{"compound": "manganese cobalt selenide MnCo₃Se₄", "space_group": "P4̄3m", "method": "DFT-r2SCAN", "remark": "doubtful", "largest spin moment on one atom [μB]": 3.731}
{"compound": "vanadium selenide VSe₂", "space_group": "R3m", "system": "at 2 GPa", "method": "DFT-r2SCAN", "largest spin moment on one atom [μB]": 1.047}
{"compound": "VGaF6", "space_group": "R-3", "system": "+0.75% biaxial strain in the (0001) plane", "method": "HSE12s", "largest spin moment on one atom [μB]": 1.678, "energy relative to the unstrained cell [meV/atom]": 0.166, "mean in-plane stress, positive in tension [GPa]": 0.285}
{"compound": "VPb2I6", "space_group": "C2/m", "method": "DFT-HSE06", "largest spin moment on one atom [μB]": 2.833}
{"compound": "cubic FeBaO₃", "method": "sX-LDA", "largest spin moment on one atom [μB]": 4.443}
{"compound": "Re₃S₃SeTe₂", "space_group": "Cm", "method": "rVV10", "largest spin moment on one atom [μB]": 0.410}
{"compound": "CuC₂N₂S₂", "space_group": "P1̄", "method": "r²SCAN+D3(BJ)", "remark": "not the ground state", "largest spin moment on one atom [μB]": 0.536, "lab value": "ordered moment = 0.3 μB (triclinic chain structure, for Cu, 1.4 K, powder neutron diffraction)"}
{"compound": "Re₃Se₄Te₂", "space_group": "P3̄m1", "method": "r²SCAN+rVV10", "remark": "doubtful: differences from other cells or methods may come from unequal k-meshes, smearings or other settings", "largest spin moment on one atom [μB]": 1.382}